| Formula | Symmetry | System | Functional | Remark | Volume [Å³ per atom] | lab value |
|---|---|---|---|---|---|---|
| BeZnS2 | Cm | - | GGA-PBEsol | - | 16.5 | - |
| BaCaS8W2 | I-4 | - | GGA-PBEsol | - | 25.4 | - |
| LiZr5 | P4/mmm | - | GGA-PBEsol | - | 21.5 | - |
| AlGa2P2Sb | Cm | - | r²SCAN | - | 22.9 | - |
| CuSnSb2 | Cmmm | - | PET-MAD-S 1.6 (machine-learned potential) | - | 24.1 | - |
| Cd3Mg2SeTe4 | I-4m2 | under 2 GPa pressure | GGA-PBEsol | - | 30.8 | - |
| TiAl3-type Pd3In | I4/mmm | at 7.5 GPa | HSE | - | 15.3 | - |
| Ta3Te | Pm-3n | - | GGA-PBEsol | - | 18.0 | - |
| CdSe2Te3Zn4 | R3m | - | SevenNet-l3i5 (machine-learned potential) | - | 28.4 | - |
| BrClH2O2PbSr | Cm | - | GGA-PBEsol | - | 18.1 | - |
| C4TaVW2 | R-3m | - | HSE | - | 10.1 | - |
| half-Heusler PtSbYb | - | - | GGA-PBEsol | - | 23.1 | - |
| N4TaV2Zr | Pmm2 | - | r²SCAN | - | 10.1 | - |
| Ge2PbSi5 | Cm | - | vdW-DF3-opt2 | - | 23.0 | - |
| Cu2Ge3O8 | C2/m | - | r²SCAN | not the ground state | 10.3 | - |
| Ge2N2O | Cmc2_1 | - | LDA | - | 13.3 | volume 13.68 Å³/atom (diffraction) |